Relaxed structures from a DFT study of La on Zr's site in ZrSiO4 (I41/amd)

They can include metastable forms and reference structures, such as a clean host or a free molecule. Learned potentials proposed many of the starting structures, and made any amorphous part.

A periodic cell (LaO64Si16Zr15, charge -1), relaxed in r2SCAN with forces of up to 0.15 eV/Å left:
96
Lattice="6.6226 -6.6226 5.988 6.6226 6.6226 5.988 -6.6226 -6.6226 5.988" pbc="T T T"
O -1.23 -1.654 2.685
O 1.229 -1.654 2.684
Si 0 -1.656 3.742
Zr 3.314 1.657 3.741
O 3.288 -2.878 4.152
O 3.29 -0.435 4.153
O 0.001 -2.886 4.798
O 0 -0.428 4.8
Si 3.222 -1.657 5.219
Zr 0 -4.959 5.254
O -4.529 -4.968 5.656
O -2.092 -4.962 5.67
O 2.093 -4.963 5.67
O 4.529 -4.967 5.657
O 2.093 1.649 5.671
O 4.53 1.655 5.656
O 1.995 -1.657 6.27
O 4.359 -1.658 6.346
Si -3.316 -4.963 6.735
Si 3.316 -4.963 6.736
Zr 0.001 -1.658 6.744
La 6.623 -1.654 6.736
Si 3.317 1.65 6.736
Zr 6.622 4.967 6.727
O 6.625 -3.92 7.126
O 6.624 0.609 7.123
O 6.622 -6.284 7.201
O 0.001 -6.185 7.178
O 0 -3.748 7.154
O 6.624 2.975 7.204
O -3.317 -6.187 7.8
O 3.317 -6.187 7.801
O -3.311 -3.751 7.815
O 3.312 -3.75 7.815
O 3.312 0.437 7.814
O 3.318 2.874 7.801
Zr -3.319 -8.278 8.22
Zr 3.319 -8.279 8.218
Si 0 -4.958 8.235
Zr 3.302 -1.656 8.243
Si 6.623 -5.058 8.252
Si 6.623 1.745 8.251
O -1.233 -8.28 8.608
O 1.232 -8.28 8.609
O -1.221 -1.656 8.664
O 1.221 -1.656 8.665
O 5.325 -1.658 8.837
O 7.921 -1.657 8.837
O 5.401 -4.99 9.319
O 7.844 -4.992 9.319
O -1.23 -4.925 9.289
O 1.23 -4.924 9.29
O 5.403 1.676 9.319
O 7.844 1.675 9.319
Si -0.001 -8.28 9.666
Zr 3.308 -4.965 9.729
Si 0 -1.656 9.73
Zr 3.311 1.651 9.729
Zr 9.937 1.652 9.73
Si 6.623 -1.657 9.794
O 3.334 -9.5 10.14
O 3.333 -7.058 10.141
O 3.268 -2.888 10.17
O 9.977 -2.888 10.171
O 3.269 -0.425 10.17
O 9.978 -0.426 10.17
O -0.002 -9.577 10.624
O 0 -6.981 10.622
O 0 -2.877 10.795
O 0 -0.435 10.795
O 6.623 -2.89 10.851
O 6.622 -0.425 10.851
Zr -0.001 -11.6 11.218
Si 3.401 -8.28 11.208
Zr 0.001 -4.958 11.218
Zr 6.624 -4.976 11.24
Si 3.301 -1.657 11.223
Si 9.944 -1.656 11.224
O 2.095 -4.968 11.644
O 4.531 -4.974 11.659
O 2.265 -8.281 12.335
O 4.629 -8.278 12.256
O 2.092 -1.656 12.305
O 4.527 -1.658 12.282
O 8.718 -1.657 12.282
O 11.154 -1.656 12.305
Si 3.307 -4.973 12.724
Zr 6.623 -1.656 12.725
O 6.624 -6.188 13.143
O 6.623 -3.753 13.166
O 3.311 -6.187 13.803
O 3.306 -3.749 13.79
Zr 3.32 -8.281 14.231
Si 6.623 -4.978 14.225
O 5.392 -5.012 15.277
O 7.854 -5.011 15.278

A periodic cell (LaO64Si16Zr15, charge +1), relaxed in r2SCAN with forces of up to 0.19 eV/Å left:
96
Lattice="6.6226 -6.6226 5.988 6.6226 6.6226 5.988 -6.6226 -6.6226 5.988" pbc="T T T"
O -1.19 -1.74 2.634
O 1.246 -1.682 2.737
Si -0.021 -1.685 3.749
Zr 3.31 1.643 3.764
O 3.301 -2.85 4.166
O 3.232 -0.425 4.163
O -0.121 -2.886 4.841
O -0.127 -0.462 4.814
Si 3.128 -1.638 5.233
Zr -0.008 -4.975 5.253
O -4.522 -4.966 5.656
O -2.094 -4.94 5.676
O 2.086 -4.885 5.658
O 4.538 -4.918 5.662
O 4.548 1.61 5.667
O 2.099 1.652 5.685
O 1.884 -1.68 6.256
O 4.26 -1.564 6.364
Si -3.317 -4.936 6.745
Si 3.31 -4.915 6.723
Zr -0.097 -1.672 6.721
Si 3.328 1.642 6.745
La 6.432 -1.773 6.808
Zr 6.671 4.942 6.757
O 6.732 -3.97 7.142
O 6.644 0.56 7.087
O 6.603 -6.32 7.223
O 0.059 -6.193 7.171
O -0.084 -3.751 7.199
O 6.645 2.922 7.177
O 3.3 -6.157 7.749
O -3.288 -6.155 7.823
O -3.375 -3.704 7.816
O 3.323 -3.708 7.817
O 3.282 0.442 7.841
O 3.364 2.873 7.795
Zr 3.399 -8.264 8.131
Si 6.624 1.689 8.238
Zr -3.293 -8.257 8.26
Si 6.65 -5.096 8.274
Si 0.011 -4.987 8.25
Zr 3.241 -1.622 8.288
O 1.317 -8.43 8.538
O 1.184 -1.668 8.642
O -1.238 -1.658 8.671
O -1.138 -8.138 8.756
O 7.896 -1.674 8.777
O 5.307 -1.668 8.885
O 1.243 -4.927 9.305
O 5.423 -4.941 9.319
O 5.401 1.632 9.306
O 7.834 1.68 9.32
O -1.177 -5.08 9.366
O 7.852 -5.061 9.36
Si 0.161 -8.477 9.63
Zr 3.344 -4.902 9.707
Si -0.002 -1.665 9.728
Zr 3.304 1.66 9.733
Zr 9.931 1.69 9.735
Si 6.631 -1.668 9.808
O 3.546 -6.998 9.971
O 3.28 -9.467 10.119
O 3.267 -2.853 10.198
O 10.01 -2.88 10.183
O 3.266 -0.415 10.201
O 9.983 -0.416 10.184
O -0.006 -9.647 10.673
O 0.718 -7.191 10.713
O 0.004 -2.881 10.799
O 0.02 -0.473 10.813
O 6.667 -2.895 10.866
O 6.662 -0.433 10.852
Si 3.326 -8.159 11.029
Zr 0.009 -11.681 11.238
Si 9.977 -1.648 11.234
Zr 6.617 -4.986 11.258
Zr 0.042 -4.877 11.254
Si 3.332 -1.635 11.268
O 1.783 -7.732 11.63
O 2.115 -4.928 11.637
O 4.534 -4.977 11.665
O 11.202 -1.652 12.283
O 4.562 -1.64 12.334
O 8.749 -1.649 12.266
O 4.21 -8.247 12.355
O 2.126 -1.647 12.356
Si 3.315 -4.96 12.735
Zr 6.662 -1.663 12.71
O 6.59 -6.216 13.137
O 6.583 -3.761 13.194
O 3.229 -6.194 13.8
O 3.349 -3.742 13.815
Si 6.606 -5.011 14.23
Zr 3.327 -8.252 14.361
O 5.382 -5.064 15.291
O 7.841 -5.026 15.282

A periodic cell (LaO64Si16Zr15, charge +1), relaxed in r2SCAN with forces of up to 0.30 eV/Å left:
96
Lattice="6.6226 -6.6226 5.988 6.6226 6.6226 5.988 -6.6226 -6.6226 5.988" pbc="T T T"
O -1.199 -1.704 2.67
O 1.247 -1.622 2.668
Zr 3.246 1.633 3.614
Si 0.028 -1.651 3.736
O 3.276 -2.882 4.139
O 3.353 -0.425 4.147
O 0.068 -2.9 4.772
O 0.015 -0.418 4.791
Si 3.245 -1.658 5.214
Zr -0.038 -4.966 5.266
O 2.057 -4.975 5.627
O 4.492 -4.977 5.622
O 2.326 1.626 5.6
O -4.572 -4.961 5.666
O -2.121 -4.974 5.675
O 4.868 1.411 6.171
O 2.014 -1.651 6.26
O 4.379 -1.644 6.351
Si -3.349 -4.972 6.717
Si 3.282 -4.975 6.701
Zr 0.026 -1.647 6.729
Zr 6.646 5.013 6.724
La 6.657 -1.643 6.753
Si 3.279 1.592 6.874
O 6.571 -3.885 7.121
O -0.05 -3.74 7.146
O 5.878 0.733 7.057
O 6.761 2.945 7.123
O 6.599 -6.255 7.188
O -0.04 -6.171 7.189
O -3.343 -6.194 7.781
O 3.308 -6.192 7.777
O -3.34 -3.758 7.793
O 3.303 -3.769 7.79
O 3.284 2.862 7.832
O 3.202 0.399 7.915
Zr -3.3 -8.31 8.209
Zr 3.329 -8.278 8.219
Si 6.594 -5.032 8.234
Si -0.04 -4.939 8.228
Zr 3.314 -1.698 8.253
Si 6.494 1.881 8.275
O -1.216 -8.259 8.616
O 1.243 -8.246 8.608
O -1.203 -1.623 8.644
O 1.234 -1.656 8.654
O 5.353 -1.636 8.835
O 7.934 -1.644 8.838
O 1.232 -4.886 9.25
O 7.764 1.489 9.168
O 5.403 -4.982 9.326
O 7.821 -4.975 9.305
O -1.239 -4.911 9.35
O 5.328 1.826 9.358
Si 0.016 -8.238 9.673
Zr 3.353 -4.983 9.688
Si 0.012 -1.611 9.71
Zr 9.915 1.626 9.705
Si 6.641 -1.654 9.808
Zr 3.236 1.647 9.798
O 3.304 -9.493 10.148
O 3.376 -7.054 10.122
O 3.274 -2.918 10.171
O 10.048 -2.95 10.184
O 9.988 -0.464 10.162
O 3.29 -0.444 10.199
O 0.043 -6.935 10.647
O -0.003 -9.521 10.652
O 6.655 -2.9 10.848
O 0.004 -2.847 10.767
O 0.005 -0.413 10.797
O 6.61 -0.424 10.871
Zr 0.162 -4.867 11.086
Zr -0.048 -11.566 11.208
Si 3.42 -8.27 11.203
Zr 6.625 -4.97 11.248
Si 3.318 -1.684 11.232
Si 9.968 -1.696 11.221
O 4.552 -4.965 11.648
O 2.105 -5.067 11.664
O 4.656 -8.3 12.24
O 2.289 -8.219 12.338
O 2.099 -1.679 12.301
O 4.54 -1.704 12.296
O 8.736 -1.679 12.277
O 11.176 -1.701 12.31
Si 3.346 -4.994 12.726
Zr 6.637 -1.653 12.73
O 6.672 -6.166 13.126
O 6.665 -3.755 13.146
O 3.362 -6.202 13.8
O 3.284 -3.773 13.785
Zr 3.353 -8.277 14.225
Si 6.613 -4.966 14.222
O 5.369 -4.988 15.26
O 7.813 -4.977 15.306

A periodic cell (LaO168Si42Zr41, charge +1), relaxed in r2SCAN with forces of up to 0.12 eV/Å left:
252
Lattice="-13.2452 0 5.988 -6.6226 -13.2452 0 3.3113 3.3113 14.9701" pbc="T T T"
Si -3.314 -4.98 0.748
O -6.642 -12.977 1.21
O -6.573 -10.615 1.153
O -9.94 -12.803 1.822
O -3.385 -6.208 1.827
O -3.311 -3.761 1.821
Si -6.626 -4.891 2.234
Zr -3.312 -1.654 2.239
Si -6.624 -11.758 2.275
O -1.231 -1.713 2.671
O -5.402 -1.622 2.678
O -5.343 -8.276 2.809
O -7.937 -8.282 2.896
O -12.039 -11.563 3.327
O -7.849 -11.642 3.334
O -7.845 -4.957 3.309
O -5.416 -4.941 3.319
Zr -9.937 -4.965 3.744
Zr -3.331 -4.946 3.746
Si -6.624 -1.644 3.747
Zr -9.944 -11.589 3.751
Si -6.618 -8.278 3.834
O -10.005 -9.507 4.196
O -3.262 -7.056 4.221
O -10.001 -7.049 4.197
O -9.931 -2.877 4.165
O -3.33 -2.873 4.162
O -3.318 -0.434 4.161
O -13.322 -9.494 4.836
O -13.333 -7.085 4.817
O -6.628 -2.867 4.817
O -0.012 -0.461 4.806
O -6.632 -0.429 4.824
O -6.595 -9.513 4.878
O -6.6 -7.048 4.885
Zr -13.263 -11.602 5.247
Zr -13.252 -4.993 5.227
Si -9.932 -1.658 5.239
Si -3.322 -1.652 5.233
Zr -6.634 -11.603 5.258
Si -9.964 -8.279 5.254
Zr -6.631 -4.958 5.252
O -17.777 -11.606 5.64
O -11.175 -11.593 5.676
O -8.732 -11.585 5.668
O -15.352 -11.545 5.677
O -11.168 -4.971 5.671
O -8.721 -4.969 5.663
O -4.537 -4.967 5.657
O -2.097 -4.957 5.659
O -11.194 -8.279 6.323
O -8.739 -8.279 6.321
O -4.527 -8.282 6.343
O -11.152 -1.674 6.31
O -8.716 -1.65 6.316
O -2.101 -1.659 6.301
O -4.538 -1.647 6.309
O -15.646 -8.249 6.361
Si -16.581 -11.557 6.74
Si -9.949 -11.586 6.741
Zr -13.252 -8.298 6.725
Si -9.941 -4.969 6.735
Si -3.317 -4.967 6.726
Zr -13.246 -1.742 6.728
Zr -6.625 -1.654 6.742
Zr -6.629 -8.276 6.774
O -13.258 -3.805 7.149
O -0.004 0.442 7.149
O -13.274 -10.365 7.168
O -6.64 -10.367 7.182
O -13.272 -6.236 7.156
O -6.616 -6.179 7.192
O -6.617 -3.743 7.173
O -6.635 0.439 7.165
O -9.946 -10.368 7.814
O -16.662 -10.319 7.804
O -9.938 -6.189 7.807
O -3.323 -6.184 7.806
O -9.93 -3.75 7.808
O -3.328 -3.746 7.798
O -3.322 0.44 7.815
O -9.942 0.464 7.81
Si -13.261 -11.59 8.239
Zr -9.934 -8.278 8.242
Si -13.261 -5.014 8.226
Zr -9.936 -1.654 8.226
Zr -3.314 -1.647 8.222
Si -0.007 1.651 8.237
Zr -3.312 -8.29 8.252
Si -6.616 -4.957 8.254
Zr -16.512 -8.266 8.391
O -14.453 -8.296 8.647
O -12.029 -8.297 8.646
O -1.228 -1.61 8.623
O -7.846 -8.26 8.673
O -5.408 -8.282 8.669
O -12.022 -1.706 8.66
O -5.4 -1.661 8.656
O -7.84 -1.649 8.664
O -18.657 -11.681 9.339
O -14.485 -11.586 9.303
O -12.039 -11.587 9.307
O -14.485 -5.002 9.29
O -12.037 -4.995 9.287
O -7.835 -4.957 9.325
O -5.399 -4.955 9.342
O -1.227 1.643 9.309
O 1.216 1.655 9.304
Zr -16.573 -11.61 9.745
Si -13.229 -8.296 9.731
Si -6.624 -8.266 9.743
Zr -9.937 -4.966 9.719
Zr -3.305 -4.965 9.682
Si -13.25 -1.685 9.721
Si -6.616 -1.655 9.731
Si -0.006 -1.625 9.688
Zr -3.319 1.654 9.73
O -9.938 -7.06 10.148
O -9.921 -2.878 10.147
O -3.264 -2.885 10.146
O -9.927 -0.442 10.143
O -16.504 -9.503 10.209
O -9.931 -9.498 10.154
O -3.36 -7.065 10.175
O -3.351 -0.443 10.17
O -13.252 -9.51 10.802
O -6.641 -9.491 10.805
O -13.251 -7.074 10.788
O -6.597 -7.046 10.816
O -13.25 -2.898 10.792
O -6.608 -2.872 10.807
O -6.594 -0.441 10.811
O 0.009 -0.42 10.781
Si -9.93 -8.275 11.224
Si -3.324 -8.312 11.225
Zr -13.252 -4.978 11.198
Zr -6.629 -4.954 11.246
Si -9.928 -1.659 11.219
Si -3.297 -1.673 11.227
Zr -6.628 1.651 11.23
Zr 0.001 1.674 11.22
Si -16.542 -8.281 11.283
O -2.022 -5.122 11.512
O -11.161 -4.963 11.616
O -8.721 -4.973 11.646
O 2.092 1.637 11.641
O -2.091 1.669 11.649
O -17.775 -11.592 11.656
O -15.335 -11.616 11.655
O -4.468 -4.838 11.746
O -4.534 1.673 11.652
O -4.543 -8.359 12.293
O -15.325 -8.279 12.341
O -11.154 -8.282 12.288
O -8.711 -8.264 12.296
O -11.152 -1.649 12.281
O -8.709 -1.648 12.293
O -2.071 -1.61 12.29
O -4.482 -1.758 12.351
Si -3.167 -5.172 12.62
Zr -13.237 -8.289 12.726
Zr -6.622 -8.277 12.731
Si -9.957 -4.96 12.702
Zr -13.248 -1.653 12.697
Zr -6.623 -1.656 12.727
Zr 0.024 -1.603 12.674
Si -9.933 1.649 12.726
Si -3.31 1.702 12.714
O -13.251 -10.379 13.144
O -13.239 -6.193 13.106
O -6.651 -6.176 13.147
O -13.241 -3.74 13.109
O -6.713 -3.743 13.135
O 0.007 0.457 13.135
O -6.627 -10.359 13.151
O -6.602 0.428 13.153
O -3.309 -6.342 13.671
O -2.591 -3.884 13.696
O -16.551 -10.376 13.794
O -9.929 -10.335 13.791
O -9.98 -6.183 13.769
O -9.969 -3.738 13.768
O -9.935 0.431 13.798
O -3.315 0.484 13.796
Zr -3.314 -8.395 14.225
Zr -9.932 -8.25 14.214
Si -13.256 -4.965 14.155
Si -6.769 -4.956 14.209
Zr -9.936 -1.658 14.208
Zr -3.276 -1.515 14.24
Si -6.618 1.652 14.222
Si -0.002 1.666 14.22
O -12.025 -8.293 14.631
O -1.523 -4.418 14.604
O -7.835 -1.665 14.642
O -5.392 -1.672 14.642
O -12.028 -1.63 14.613
O -1.196 -1.612 14.613
O -14.465 -8.278 14.657
O -7.844 -8.255 14.652
O -5.406 -8.282 14.65
O -14.475 -4.967 15.213
O -12.046 -4.968 15.238
O -7.983 -4.988 15.268
O -5.621 -4.884 15.325
O -7.838 1.649 15.291
O 1.216 1.635 15.289
O -5.398 1.671 15.292
O -1.224 1.668 15.289
Si -13.236 -8.292 15.713
Si -6.625 -8.267 15.726
Zr -9.979 -4.965 15.7
Si -6.616 -1.663 15.718
Zr -9.931 1.642 15.707
Zr -3.314 1.728 15.73
La -3.456 -5.076 15.804
O -16.557 -9.514 16.125
O -9.935 -9.465 16.149
O -9.952 -7.046 16.136
O -9.957 -2.881 16.134
O -3.296 -2.71 16.05
O -9.915 -0.444 16.129
O -3.308 -0.327 16.161
O -13.276 -2.861 16.711
O -13.234 -9.507 16.79
O -13.218 -7.068 16.772
O -6.617 -7.046 16.801
O -6.649 -2.869 16.81
O -6.609 -0.436 16.783
Zr -13.206 -4.962 17.089
Si -9.944 -8.25 17.223
Si -9.926 -1.66 17.201
Zr -6.62 1.651 17.214
Zr -6.691 -4.954 17.259
O -11.157 -5.021 17.595
O -8.711 1.629 17.631
O -4.534 1.686 17.648
O -8.74 -4.966 17.666
O -15.333 -8.338 18.262
O -11.163 -8.271 18.297
O -8.717 -1.682 18.285
O -11.147 -1.63 18.268
Zr -13.254 -8.287 18.704
Si -9.976 -4.986 18.706
Si -9.933 1.609 18.695
O -13.023 -3.695 18.938
O -13.286 -6.16 19.089
O -6.622 2.875 19.139
O -9.936 0.389 19.767
O -9.93 2.812 19.78
Si -13.221 -4.856 20.006
O -12.025 -1.689 20.637

A periodic cell (LaO168Si42Zr41, charge +1), relaxed in r2SCAN with forces of up to 0.12 eV/Å left:
252
Lattice="-13.2452 0 5.988 -6.6226 -13.2452 0 3.3113 3.3113 14.9701" pbc="T T T"
O -4.343 -8.232 0.369
Si -3.292 -4.982 0.76
O -6.64 -10.546 1.14
O -6.631 -12.927 1.208
O -9.928 -12.818 1.818
O -3.259 -6.189 1.836
O -3.342 -3.755 1.813
Zr -3.312 -1.654 2.242
Si -6.631 -11.699 2.26
Si -6.755 -4.719 2.298
O -1.238 -1.7 2.683
O -5.402 -1.602 2.669
O -5.334 -8.238 2.844
O -7.908 -8.249 2.852
O -5.482 -5.1 3.191
O -12.026 -11.589 3.323
O -7.845 -11.631 3.338
O -7.916 -4.786 3.392
Zr -3.322 -4.985 3.731
Si -6.616 -1.635 3.745
Zr -9.934 -11.604 3.753
Si -6.619 -8.267 3.826
Zr -9.995 -4.969 3.846
O -9.961 -9.517 4.201
O -9.966 -7.054 4.242
O -3.264 -7.053 4.194
O -9.969 -2.868 4.181
O -3.351 -2.891 4.158
O -3.311 -0.448 4.165
O -13.213 -9.498 4.817
O -13.211 -7.045 4.817
O -6.58 -2.875 4.798
O -0.012 -0.455 4.818
O -6.639 -0.428 4.824
O -6.612 -9.506 4.875
O -6.646 -7.039 4.891
Zr -13.247 -11.577 5.248
Si -3.326 -1.671 5.232
Si -9.948 -1.648 5.247
Zr -6.621 -11.598 5.253
Si -9.922 -8.297 5.274
Zr -13.253 -4.978 5.262
Zr -6.651 -4.972 5.289
O -4.555 -4.968 5.631
O -17.774 -11.594 5.657
O -15.338 -11.579 5.671
O -11.155 -11.607 5.672
O -8.714 -11.593 5.674
O -11.174 -4.955 5.713
O -8.736 -4.969 5.713
O -2.114 -4.955 5.663
O -15.212 -8.286 6.28
O -8.703 -8.301 6.344
O -4.524 -8.28 6.322
O -11.162 -1.658 6.323
O -8.721 -1.664 6.304
O -4.541 -1.652 6.308
O -2.108 -1.674 6.307
O -11.133 -8.299 6.353
Si -16.562 -11.588 6.739
Si -9.935 -11.594 6.741
Si -3.341 -4.966 6.724
Zr -13.255 -1.696 6.737
Zr -6.636 -1.646 6.721
Zr -13.2 -8.288 6.76
Zr -6.617 -8.289 6.774
Si -9.952 -4.97 6.785
O -13.232 -10.377 7.166
O -6.618 -10.383 7.185
O -13.251 -6.197 7.178
O -6.636 -6.181 7.189
O -13.268 -3.773 7.171
O -6.642 -3.745 7.162
O -6.633 0.432 7.167
O 0.001 0.423 7.166
O -16.56 -10.374 7.819
O -9.933 -10.38 7.823
O -9.95 -6.192 7.842
O -3.34 -6.183 7.8
O -9.95 -3.747 7.842
O -3.347 -3.746 7.799
O -9.941 0.434 7.808
O -3.31 0.429 7.809
Si -13.249 -11.594 8.237
Zr -3.306 -8.277 8.238
Si -6.644 -4.957 8.248
Zr -9.958 -1.654 8.231
Zr -3.325 -1.654 8.219
Si 0.006 1.638 8.244
Zr -16.52 -8.288 8.255
Zr -9.924 -8.282 8.257
Si -13.258 -4.983 8.253
O -7.866 -1.657 8.633
O -5.417 -1.652 8.636
O -14.446 -8.291 8.672
O -12.008 -8.283 8.692
O -7.837 -8.279 8.681
O -5.397 -8.283 8.674
O -12.035 -1.695 8.674
O -1.227 -1.654 8.659
O -18.653 -11.629 9.319
O -14.466 -11.587 9.312
O -12.03 -11.594 9.311
O -14.483 -4.967 9.319
O -12.041 -4.975 9.324
O -7.857 -4.96 9.324
O -5.422 -4.955 9.31
O -1.215 1.635 9.315
O 1.229 1.636 9.312
Zr -16.56 -11.588 9.733
Zr -9.934 -11.579 9.72
Si -6.615 -8.284 9.746
Zr -3.326 -4.966 9.717
Si -13.26 -1.678 9.736
Si -6.645 -1.652 9.684
Si -0.005 -1.654 9.724
Si -13.236 -8.281 9.75
Zr -9.949 -4.964 9.755
O -3.362 -0.421 10.145
O -16.515 -9.512 10.183
O -9.924 -9.494 10.168
O -9.926 -7.051 10.177
O -3.313 -7.056 10.158
O -9.947 -2.871 10.171
O -3.352 -2.859 10.158
O -9.946 -0.435 10.155
O -13.241 -9.502 10.822
O -6.624 -9.506 10.812
O -13.249 -7.064 10.822
O -6.616 -7.062 10.815
O -13.257 -2.888 10.818
O -6.65 -2.866 10.768
O -6.657 -0.439 10.769
O 0.017 -0.438 10.799
Zr -13.241 -11.574 11.222
Si -16.543 -8.282 11.243
Si -9.93 -8.273 11.24
Si -3.31 -8.28 11.228
Zr -13.261 -4.974 11.239
Zr -6.628 -4.985 11.227
Si -9.976 -1.648 11.226
Si -3.355 -1.633 11.211
Zr 0.004 1.656 11.226
O -4.543 -4.936 11.616
O -2.087 -4.937 11.608
O -4.532 1.683 11.642
O -2.091 1.676 11.645
O -17.765 -11.6 11.661
O -15.318 -11.62 11.672
O -11.168 -4.955 11.656
O -8.725 -4.943 11.673
O 2.093 1.632 11.652
O -2.087 -1.582 12.246
O -15.33 -8.286 12.325
O -11.153 -8.277 12.308
O -8.713 -8.269 12.315
O -4.539 -8.31 12.288
O -11.172 -1.643 12.317
O -8.749 -1.645 12.306
O -4.556 -1.601 12.338
Zr -6.704 -1.666 12.584
Zr -13.244 -8.288 12.742
Zr -6.619 -8.278 12.736
Si -9.955 -4.945 12.733
Si -3.311 -4.938 12.677
Zr -13.267 -1.662 12.716
Zr 0.041 -1.664 12.688
Si -9.924 1.647 12.732
Si -3.313 1.707 12.705
O -6.619 -10.383 13.145
O -6.66 -6.166 13.147
O -6.617 -3.717 13.133
O -13.24 -10.404 13.154
O -13.253 -6.189 13.155
O -13.254 -3.747 13.154
O -6.551 0.377 13.166
O -0.027 0.414 13.157
O -3.316 -6.228 13.648
O -3.285 -3.635 13.656
O -16.55 -10.38 13.806
O -9.938 -10.338 13.796
O -9.979 -6.169 13.797
O -9.966 -3.715 13.794
O -9.916 0.422 13.804
O -3.313 0.472 13.764
Zr -3.165 -1.559 14.083
Zr -3.316 -8.297 14.209
Zr -9.938 -8.24 14.226
Si -13.263 -4.967 14.222
Si -6.726 -4.941 14.216
Zr -9.956 -1.652 14.237
Si -6.607 1.62 14.223
Si -0.004 1.647 14.219
O -5.416 -8.288 14.636
O -7.596 -1.674 14.592
O -14.462 -8.287 14.655
O -12.026 -8.279 14.65
O -7.851 -8.271 14.657
O -12.017 -1.657 14.652
O -1.231 -1.737 14.677
O -7.968 -4.944 15.25
O -5.06 -1.92 15.177
O -14.486 -4.963 15.281
O -12.05 -4.957 15.302
O -7.828 1.628 15.294
O -5.391 1.629 15.301
O 1.21 1.627 15.293
O -1.229 1.67 15.284
O -5.592 -4.922 15.353
Si -13.243 -8.28 15.726
Si -6.625 -8.283 15.722
Zr -9.972 -4.959 15.735
La -3.304 -4.984 15.737
Zr -9.924 1.667 15.722
Zr -3.304 1.743 15.714
Si -6.651 -1.709 15.873
O -16.552 -9.499 16.139
O -9.89 -2.852 16.14
O -4.045 -2.573 16.057
O -9.88 -0.441 16.132
O -3.211 -0.328 16.122
O -9.945 -9.464 16.151
O -9.947 -7.037 16.153
O -13.229 -9.503 16.793
O -13.248 -7.058 16.793
O -6.631 -7.073 16.806
O -13.25 -2.871 16.786
O -6.631 -0.434 16.827
O -6.74 -2.896 16.923
Si -9.938 -8.25 17.23
Zr -13.253 -4.972 17.21
Si -9.918 -1.643 17.223
Zr -6.627 1.672 17.231
Zr -6.645 -5.003 17.262
O -8.721 -4.974 17.644
O -8.714 1.657 17.641
O -4.529 1.653 17.646
O -11.154 -4.946 17.657
O -15.327 -8.309 18.276
O -11.156 -8.263 18.299
O -11.154 -1.653 18.271
O -8.731 -1.627 18.325
Zr -13.247 -8.27 18.719
Si -9.926 -4.961 18.726
Si -9.934 1.645 18.715
O -13.22 -6.174 19.131
O -13.2 -3.736 19.124
O -6.623 2.88 19.141
O -9.938 0.419 19.783
O -9.94 2.86 19.786
Si -13.132 -4.955 20.203
O -12.036 -1.651 20.621
